Computed values

Task: estimate the r2SCAN+D3(BJ) result for H₂HgF₄ in C2/m (at 3 GPa) (remark: doubtful: two programs disagree under rVV10).
Answer: computed Eg^dir 3.233 eV

Task: estimate the HSE06 hybrid DFT result for ScAgSe₂ in R3̄m.
Answer: cell volume per atom 22.1 Å³ per atom

Task: estimate the PET-OMat-S (machine-learned potential) result for WZn₃N₄ in I4̄2m.
Answer: E_f -0.31 eV/atom

Q: What does r2SCAN meta-GGA give for MgSrBa in F4̄3m?
A: The cell volume per atom is 53.0 Å³ per atom.

Task: estimate the vdW-DF-cx result for Au₂Ti in I4/mmm.
Answer: E_f -0.45 eV/atom

Q: What does r2SCAN meta-GGA give for Sn₂Au in Pnnm?
A: The cell volume per atom is 25.3 Å³ per atom.
Experiment gives Sn2Au (Pbca) a volume of 23.72 Å³/atom (diffraction).

Q: What does DFT (PBEsol) give for AlSc₅YN₇ in R3m (-3% [11̄00] uniaxial strain)?
A: The cell volume per atom is 11.0 Å³ per atom.

Task: estimate the DFT (PBEsol) result for Al₅Ir₄Rh in P4/mmm.
Answer: E_f -0.96 eV/atom